C$_{14}$H$_{10}$B$_{2}$Cl$_{4}$O$_{4}$ [P-1] by rVV10 -> ΔH$_{f}$ -0.54 eV/atom
PdZn$_{4}$ [Immm] by PET-OMAD-S (machine-learned potential) -> bulk modulus B$_{0}$ 116 GPa
CeIr$_{3}$B [Pm-3m] by DFT-PBEsol -> mass density 16.06 g/cc, avg. NN distance r$_{NN}$ 2.286 Å, lattice constant a 4.221 Å, mean bond length between the Ir site and its 2 nearest neighbours 2.111 Å
vacancy-ordered double perovskite cesium chloroplatinate, uniaxial strain ε = +1.6% along [110] by WC -> calculated electronic band gap 1.82 eV [expt.: unstrained Cs2PtCl6 (Fm-3m): optical gap 2.16 eV (powder)]
Ti$_{5}$Co$_{6}$Cu [Immm] by HSEsol -> volume per atom 12.0 Å^3/atom
MgSnSe$_{2}$ [P-6m2] by DFT-PBEsol -> volume per atom 28.8 Å^3/atom
WMo$_{2}$O$_{8}$ [P-3m1], +2% equibiaxial strain in (001) by DFT (LDA) -> calculated electronic band gap 0.00 eV
ordered In$_{0.5}$Al$_{0.5}$Te [Cm], uniaxial strain ε = +1.5% along [100] by M08-HX -> calculated electronic band gap 3.25 eV
TlScO$_{2}$ [Ima2] by hybrid DFT (HSE06) -> ΔH$_{f}$ -2.42 eV/atom
GaB$_{4}$P$_{5}$ [R3m] by hybrid DFT (HSE06) (remark: doubtful) -> calculated electronic band gap 0.23 eV
ordered BaTe$_{0.5}$Se$_{0.5}$ [P4/mmm] by DFT (r2SCAN) -> volume per atom 35.0 Å^3/atom
Pt$_{5}$Au$_{3}$ [R-3m] by DFT-PBEsol -> volume per atom 15.7 Å^3/atom
CmS$_{2}$ [P2$_{1}$/m], ε = +1.6% along [001], all other strain components zero by hybrid DFT (HSE06) -> maximum local spin moment 6.774 μB
Cr2PdTe6 [P-31m], at 2 GPa by MS-B86bl -> DOS near E$_{F}$ (about ±0.2 eV) 0.383 states/eV per atom, degree of spin polarisation around E$_{F}$ 22.87 %, maximum local spin moment 2.913 μB
Y$_{2}$Ga$_{2}$Si$_{2}$N [I4/mmm] by PET-MAD-S 1.6 (machine-learned potential) (remark: without LO-TO splitting) -> ω$_{max}$(Γ) 543 cm⁻¹
TiNiCo$_{2}$ [P4/mmm], pressure: 7.5 GPa by PBEsol+SOC -> DOS near E$_{F}$ (about ±0.2 eV) 1.016 states/eV per atom, maximum local spin moment 0.786 μB, maximum absolute m$_{orb}$ over all atomic sites 0.042 μB